Calculated properties

crystal & space group & system & theory & remark & result & experiment \\
\hline
CaPd2GeSi & I4mm & - & AM05 & doubtful: it includes the strain energy of another functional's geometry & ΔE_f -0.78 eV atom⁻¹ & - \\
ZnSnGePBi & P1 & - & BLYP & doubtful: it includes the strain energy of another functional's geometry & ΔE_f 0.14 eV atom⁻¹ & - \\
AgPtB & P-3m1 & 4 + 4 superlattice & r2SCAN & - & electronic density of states near the Fermi level (within about 0.4 eV) 0.369 states/eV per atom & - \\
ordered Ta0.5Nb0.5Co2 & Pmma & superlattice period 2 + 2 & r2SCAN & - & ΔE_f -0.03 eV atom⁻¹ & - \\
Hg5ZnS2Te4 & P3m1 & - & PBEsol & - & volume per atom 30.3 Å³ per atom & - \\
Hf3Zr3Ge2N & P-31m & superlattice period 2 + 2 & r2SCAN & - & electronic density of states near the Fermi level (within about 0.4 eV) 0.703 states/eV per atom & - \\
Ir3NiAu & P2/c & 2 + 2 superlattice & PBEsol & - & electronic density of states near the Fermi level (within about 0.4 eV) 1.295 states/eV per atom; highest spin moment of any atom 0.009 μ_B & - \\
LiMgYAg & I-4m2 & 3 + 3 superlattice & PET-OMAD-S (machine-learned potential) & - & volume per atom 21.1 Å³ per atom & - \\
full-Heusler FeCo2Ge & - & - & BLYP & doubtful: it includes the strain energy of another functional's geometry & ΔE_f 0.01 eV atom⁻¹ & formation enthalpy -46.39 kJ/mol (powder, 298 K, high-temperature direct synthesis calorimetry) \\
TiCuAu & P6/mmm & 1 + 1 superlattice & PBEsol+SOC & - & electronic density of states near the Fermi level (within about 0.4 eV) 0.734 states/eV per atom & - \\
cobalt nickel indium antimonide CoNiInSb & Pmn21 & - & rMGGAC & - & electronic density of states near the Fermi level (within about 0.4 eV) 0.617 states/eV per atom & - \\
Mn4BC & P4/mcc & superlattice period 1 + 1 & PBEsol & - & calculated band gap 0.00 eV & - \\
Rh3Ir intermetallic & I4/mmm & - & PBEsol & - & electronic density of states near the Fermi level (within about 0.4 eV) 1.207 states/eV per atom & - \\
NbNiPt intermetallic & Pmmm & superlattice period 1 + 1 & PBEsol & - & calculated band gap 0.00 eV & - \\
ordered Cs0.5K0.5BaSb & P-3m1 & superlattice period 1 + 1 & HSEsol & - & volume per atom 39.1 Å³ per atom & - \\
LaI3 & P63/m & - & HISS & - & calculated band gap 3.56 eV & LaI3 (Cmcm): band gap 3.3 eV \\
platinum nickel germanide PtNiGe & P4/nmm & - & r2SCAN-L & - & electronic density of states near the Fermi level (within about 0.4 eV) 0.233 states/eV per atom & - \\
W4BC & Pca21 & superlattice period 2 + 2 & OFR2 & doubtful: it includes the strain energy of another functional's geometry & ΔE_f -0.07 eV atom⁻¹ & - \\
MgZnO2 & P4/nmm & 2 + 2 superlattice & PET-OMat-S (machine-learned potential) & - & volume per atom 9.9 Å³ per atom & - \\
niobium tungsten carbide NbWC2 & Pmc21 & superlattice period 4 + 4 & mBEEF & - & electronic density of states near the Fermi level (within about 0.4 eV) 0.489 states/eV per atom & - \\
NbMoAs2 & Pc & 2 + 2 superlattice & WC & - & electronic density of states near the Fermi level (within about 0.4 eV) 0.527 states/eV per atom & - \\
RhLiZnGa intermetallic & P-1 & superlattice period 2 + 2 & PET-OMAD-S (machine-learned potential) & - & ΔE_f -0.43 eV atom⁻¹ & - \\
Rb2Pb2AsBi & P3m1 & - & PBEsol & - & C44 12.49 GPa; maximum phonon frequency at Γ (simulation cell) 157.5 cm⁻¹; median energy of optical excitations 2.011 eV; isotropic Poisson ratio (VRH) 0.269; longitudinal wave speed c_L in a polycrystal 2.355 km/s; transverse acoustic velocity v_T in polycrystalline form 1.324 km/s & - \\
CuAlBr4 & I-4 & - & PET-OMAD-S (machine-learned potential) & - & volume per atom 28.6 Å³ per atom & CuAlBr4 (P-42c): volume 29.04 Å³/atom (293 K, diffraction) \\
Ag6InSn & Cmme & 2 + 2 superlattice & r2SCAN & - & ΔE_f -0.01 eV atom⁻¹ & - \\
Li2Au2Ni intermetallic & P4/mmm & superlattice period 1 + 1 & LDA & doubtful: the average over energy may be far from the value at the Fermi level itself, and can even change the other way & electronic density of states near the Fermi level (within about 0.4 eV) 0.553 states/eV per atom & - \\
Te2As2S & - & two-dimensional crystal, two monolayers stacked with a 180° twist, tellurium above sulfur & r2SCAN+rVV10 & - & conduction band minimum below the vacuum level 3.94 eV & - \\
ordered Mo0.75W0.25Te0.5S0.5Se & Pm & superlattice period 2 + 2 & rev-vdW-DF2 & - & volume per atom 21.3 Å³ per atom & - \\
Y4CdAuZn2 intermetallic & P2/m & superlattice period 2 + 2 & MACE-MPA-0 (machine-learned potential) & - & volume per atom 24.0 Å³ per atom & - \\
titanium silicide Ti2Si & P4/nmm & - & rSCAN & - & electronic density of states near the Fermi level (within about 0.4 eV) 0.831 states/eV per atom & - \\
Ca2LiCdGa6 intermetallic & P-4m2 & superlattice period 1 + 1 & PBEsol & - & Debye temperature Θ_D from the average sound velocity 305.1 K & - \\
ordered LiTa0.5Nb0.5O2 & P-3m1 & superlattice period 2 + 2 & r2SCAN & - & harmonic mean of the directional hole effective masses 0.850 m_0 & - \\